Calculated properties

[DFT-r2SCAN] MgO (space group R3m) (remark: without LO-TO splitting): maximum zone-center phonon frequency (no LO-TO splitting) = 660 cm-1; vs experimental value: MgO (rocksalt, Fm-3m): highest zone-centre phonon 396.5 cm⁻¹ (single crystal, 295 K, infrared reflectance)